C₉H₄Cl₃IO (P-1), at 1.5 GPa by MACE-MPA-0+D3(BJ) (machine-learned potential) => average volume per atom 14.4 Å^3/atom; vs experiment: C9H4Cl3IO (P-1) at ambient pressure: volume = 15.76 Å³/atom (296 K, diffraction)
Cd₃HgZn₄Se₈ (R3m) by r2SCAN meta-GGA => formation energy -0.70 eV per atom
wurtzite MgSe (P63mc) by MN15 => calculated electronic band gap 4.71 eV; vs experiment: MgSe (zincblende, F-43m): band gap = 4.0 eV
Bi₂FeAlO₆ (P4/mmm) by SCAN => net magnetic moment μ 0.10 Bohr magnetons per atom
FePt₆Ni (P4/mmm) by PBEsol+SOC => net magnetic moment μ 0.58 Bohr magnetons per atom
RbTlAg2Te2 (P-3m1) by PET-MAD-S 1.6 (machine-learned potential) => G_VRH 13.68 GPa, Young's modulus (Voigt–Reuss–Hill average) 35.15 GPa, elastic constant C11 61.13 GPa, elastic constant C12 31.32 GPa, elastic constant C13 15.81 GPa, elastic constant C33 26.68 GPa
KGaGeO₄ (I-4) by PBEsol+D3(BJ) => bulk modulus B0 51 GPa
Pt₅CuSi (P4/mmm), on the lattice of Pt5AgSi by SG4 => density of electronic states g(E) within roughly 0.2 eV on either side of the Fermi level 0.829 states/eV per atom, G_VRH 70.09 GPa, Young's modulus (Voigt–Reuss–Hill average) 188.1 GPa, elastic constant C11 273.9 GPa, elastic constant C12 177.5 GPa, elastic constant C13 157.4 GPa